Computed values

compound & symmetry & case & measured & method & remark & result \\
\hline
rhombohedral Mg$_2$RuGa$_3$ & #166 & - & - & r2SCAN+rVV10 & - & volume per atom 16.2 Å3/atom \\
tetragonal TiNbRu$_6$ & #123 & - & - & r²SCAN & - & E$_f$ -0.18 eV atom⁻¹ \\
tetragonal Mn$_2$AlPb & #107 & - & - & r²SCAN & - & volume per atom 15.9 Å3/atom \\
monoclinic SrZnTeO$_5$ & #15 & - & - & HISS & - & frequency of the lowest Γ-point optical mode (negative values denote imaginary frequencies) 65.17 cm^-1 \\
Ga8AsN7 & P3m1 & - & - & HSE & doubtful: it includes the strain energy of another functional's geometry & excess enthalpy over a mechanical mixture of P63mc GaN and P63mc GaAs 174.8 meV/atom \\
trigonal NaAgPtBr$_6$ & #149 & - & - & SevenNet-0 (machine-learned potential) & without LO-TO splitting & top zone-centre optical mode 203 cm^-1 \\
cubic ordered CoSn$_{0.25}$Ge$_{1.75}$ & #215 & - & - & r²SCAN & - & calculated band gap 0.00 eV \\
Ag2HfCl6 & R-3 & - & - & r²SCAN & - & conduction-band effective mass 1.37 m₀ \\
monoclinic tin(IV) oxide & #9 & - & SnO2 (P42/mnm): volume 11.91 Å³/atom (diffraction) & DFT-LDA & - & volume per atom 20.5 Å3/atom \\
cubic MoGe & #221 & - & - & GGA-PBEsol & - & mean density of states in a window of roughly ±0.2 eV centred on E$_F$ 1.231 states/eV per atom \\
ZrS2 & Fd-3m & - & - & PET-OMAD-S (machine-learned potential) & - & Poisson's ratio (Voigt–Reuss–Hill average) 0.234; polycrystalline longitudinal sound velocity 4.583 km/s; shear sound speed (polycrystalline) 2.701 km/s; elastic-constant Debye temperature T$_D$ 315.3 K \\
rhombohedral BaPtCuZn & #160 & - & - & r²SCAN & - & calculated band gap 0.00 eV \\
monoclinic SrBiSe$_3$ & #12 & - & - & PET-OMat-S (machine-learned potential) & without LO-TO splitting & top zone-centre optical mode 211 cm^-1 \\
CuGeBi & P3m1 & - & - & HSE & - & calculated band gap 0.00 eV \\
monoclinic ordered Sr$_{0.5}$Ca$_{0.5}$O$_2$ & #5 & - & - & GGA-PBEsol & - & frequency of the lowest Γ-point optical mode (negative values denote imaginary frequencies) 130.8 cm^-1; mean electronic dielectric constant ε$_∞$ 3.454; lattice thermal conductivity at 300 K, averaged over x, y and z 5.533 W/(m K); lattice thermal conductivity (κ$_{xx}$ + κ$_{yy}$ + κ$_{zz}$)/3 at 300 K with one isotope per element 5.553 W/(m K); n$_{avg}$ (long-wavelength limit, mean over directions) 1.859 \\
monoclinic PdAuZn$_{10}$ & #12 & - & - & PET-OMat-S (machine-learned potential) & - & volume per atom 15.0 Å3/atom \\
Ca2Mg3Pd & R-3m & - & - & r²SCAN & doubtful & mean density of states in a window of roughly ±0.2 eV centred on E$_F$ 0.522 states/eV per atom \\
orthorhombic barium zinc oxide & #63 & 8 GPa & - & HSE06+BSE & - & refractive index at 589 nm including excitonic effects 2.104 \\
orthorhombic ordered Mg$_{0.75}$Cd$_{0.25}$O & #47 & +1.5% uniaxial deformation along [100] & - & r²SCAN & - & ε$_s$ 17.5 \\
K2Li2SeTe & P4mm & - & - & r²SCAN & without LO-TO splitting & top zone-centre optical mode 350 cm^-1 \\
WMo2Cr & F-43m & -0.75% biaxial strain in the (001) plane & - & MACE-MPA-0 (machine-learned potential) & - & frequency of the lowest Γ-point optical mode (negative values denote imaginary frequencies) 179.7 cm^-1 \\
monoclinic Ge$_7$C & #8 & - & - & GGA-PBEsol & - & frequency of the lowest Γ-point optical mode (negative values denote imaginary frequencies) 48.96 cm^-1 \\
FeOsC8O8 & C2/m & - & - & LDA+U & doubtful & conduction-band effective mass 1.82 m₀ \\
rhombohedral Sc$_2$N & #166 & - & - & r2SCAN+SOC & - & volume per atom 16.0 Å3/atom \\